Computed values

## Rb2TiBr6 in Fm-3m
PBEsol results
calculated bandgap energy: 1.41 eV

## RbKMgH4 (100) in I4mm, tetragonal, film thickness 4.1 Å
r²SCAN results
calculated bandgap energy: 3.35 eV

## SrLaCo (001) in Cmcm, orthorhombic, film thickness 5.9 Å
r²SCAN results
calculated bandgap energy: 0.00 eV

## Hf2ZrTiN4 (010) in C2/m, monoclinic, film thickness 6.3 Å
r²SCAN results
calculated bandgap energy: 0.00 eV

## Pb4SnSe5 in C2/m, (100) surface, 6.2 Å film
PBEsol results
calculated bandgap energy: 0.35 eV

## Ag7AuAlGeSb in Cm, monoclinic
HSE12s results
calculated bandgap energy: 0.00 eV

## RaBr4 in P-1
r²SCANh results
calculated bandgap energy: 2.86 eV

## Mn3Co2, (001) surface slab, film thickness ca. 9 Å, Miller–Bravais indices {11-21} in the hexagonal parent, Ni substitution at the outermost Co positions
BEEF-vdW results
remark: doubtful
calculated bandgap energy: 0.00 eV

## KIrS2 (11-20) in P-3m1, trigonal, film thickness 3.7 Å
PBEsol results
calculated bandgap energy: 0.38 eV

## InSb2Te4 in R-3m, rhombohedral
HSE06+D3(BJ) results
calculated bandgap energy: 0.00 eV

## Hf4Ru5Sn in P4/mmm, tetragonal
r²SCAN+SOC results
calculated bandgap energy: 0.00 eV

## In5P2As3 (100) in C2, monoclinic, film thickness 19.0 Å
HISS results
calculated bandgap energy: 1.54 eV
measured: In5P2As3 (alloy, F-43m): band gap = 0.79 eV (film, 77 K, photoluminescence)

## In2Te5(II), two-dimensional crystal, N = 3 layers
vdW-DF-cx results
calculated bandgap energy: 0.71 eV

## Ni2AuAgSn4 in C2/m, (010) surface, 10.2 Å film
HSE06 results
calculated bandgap energy: 0.00 eV

## NaLi2Nb3Rh3In3 in Imm2
HSE06 results
calculated bandgap energy: 1.09 eV

## ZrTi4 in I4/m, (001) surface, 8.3 Å film
PBEsol results
calculated bandgap energy: 0.00 eV

## ScAlN2, (001) film, about 8 Å thick ({100} on the underlying cubic axes)
optB86b-vdW results
calculated bandgap energy: 0.79 eV

## PtSeTe (001) in P2_1/m, monoclinic, film thickness 13.6 Å
HSE06 results
calculated bandgap energy: 0.00 eV

## Mg2Cd4SeS4Te in Cm, monoclinic
HSEsol results
calculated bandgap energy: 1.71 eV

## NaRuPb2O6 (001) in P2_1/c, monoclinic, film thickness 4.0 Å
PBEsol results
calculated bandgap energy: 0.27 eV

## WMoS3Se in Pm
PBE0@PBE results
calculated bandgap energy: 2.11 eV

## Mn2Fe5Co (100) in I4mm, tetragonal, film thickness 5.9 Å
r²SCAN results
calculated bandgap energy: 0.00 eV

## Sr2Si (110) in Pnma, orthorhombic, film thickness 8.6 Å
HSE06 results
remark: doubtful
calculated bandgap energy: 0.30 eV

## Rb2GeClI2Br in Immm, orthorhombic
vdW-DF2 results
calculated bandgap energy: 1.70 eV

## Ta4Pt5Zn (101) in P4/mmm, tetragonal, film thickness 11.1 Å
HSE06 results
calculated bandgap energy: 0.00 eV

## La6NiSn2 (111) in Fm-3m, cubic, film thickness 11.7 Å
r²SCAN+rVV10 results
calculated bandgap energy: 0.00 eV

## YIn2N3 in Immm
HSE06 results
calculated bandgap energy: 1.32 eV

## BaCu2Al (010) in Pmmn, orthorhombic, film thickness 13.9 Å
HSE06 results
calculated bandgap energy: 0.00 eV

## Pt4Au, (101) film, about 10 Å thick ({531} on the underlying cubic axes), with Pd for the outermost Pt
HSE06 results
calculated bandgap energy: 0.00 eV

## CrPdAs in Pnma, (010) surface, 3.8 Å film
mBEEF results
calculated bandgap energy: 0.00 eV

## AgSbSeS2 in Cm, monoclinic
r²SCAN+D3(BJ) results
calculated bandgap energy: 0.00 eV

## Co2CuAl3 (110) in P4/mmm, tetragonal, film thickness 10.0 Å
WC results
calculated bandgap energy: 0.00 eV